1. hexagonal Mg2ZnBN3 (P63/mmc, no. 194): B1WC volume 12 Å³ per atom
2. Mo3Rh2Ni (P-6m2): HSE06 (remark: without LO-TO splitting) top optical phonon 247 cm⁻¹
3. orthorhombic SrCaGeO4 (Cmcm, no. 63): MACE-MPA-0 (machine-learned potential) energy of formation -2.6 eV per atom
4. monoclinic Co-Ru-Sn compound CoRu5Sn6 (C2/m, no. 12), +2.4% (001) biaxial strain: TM (remark: doubtful) net moment 0.0 μB per atom
5. orthorhombic Sn4S3Se (Amm2, no. 38): LDA (remark: doubtful: it includes the strain energy of another functional's geometry) energy of formation -0.5 eV per atom
6. orthorhombic Hg2Ge2SeS (Fmm2, no. 42): LDA (remark: doubtful: it includes the strain energy of another functional's geometry) energy of formation -0.1 eV per atom
7. tetragonal K2LiAg3V2O8 (P-4, no. 81), -2% (001) biaxial strain: evGW0@PBEsol computed smallest direct gap 3.483 eV
8. orthorhombic Ta-Nb-W compound Ta2NbW5 (Fmm2, no. 42): PBEsol density of states within about 0.4 eV of the Fermi level 0.518 states/eV per atom, energy relative to the I4/mmm order 6.447 meV/atom
9. Al4V3C6 (R-3m): SevenNet-l3i5 (machine-learned potential) bulk modulus 197 GPa
10. triclinic Fe-Co-Ni-Pd compound Fe3Co6Ni2Pd4 (P1, no. 1): EAM (force field) volume 12 Å³ per atom
11. hexagonal WC: PET-MAD-S 1.6 (machine-learned potential) volume 11 Å³ per atom [experimental value: volume = 10.38 Å³/atom (diffraction)]
12. Nb (Im-3m), -3% uniaxial strain along [001]: PBEsol volume 17 Å³ per atom [experimental value: unstrained Nb (Im-3m): volume = 17.98 Å³/atom (diffraction)]
13. TaNbN2 (Imm2), -1% biaxial strain in the (001) plane: PBEsol mean electron mass 0.43 electron masses
14. cubic lanthanum silver oxide (LaAgO3) (Pm-3m, no. 221): PBEsol density of states within about 0.2 eV of the Fermi level 0.172 states/eV per atom
15. LiYbAg2Sb2 (P-3m1), +1.5% biaxial strain in the (0001) plane: HSE06 density of states within about 0.2 eV of the Fermi level 0.319 states/eV per atom
16. orthorhombic C2H10N2O5 (P21212, no. 18), at p = 8 GPa: rVV10 mean electron mass 1.49 electron masses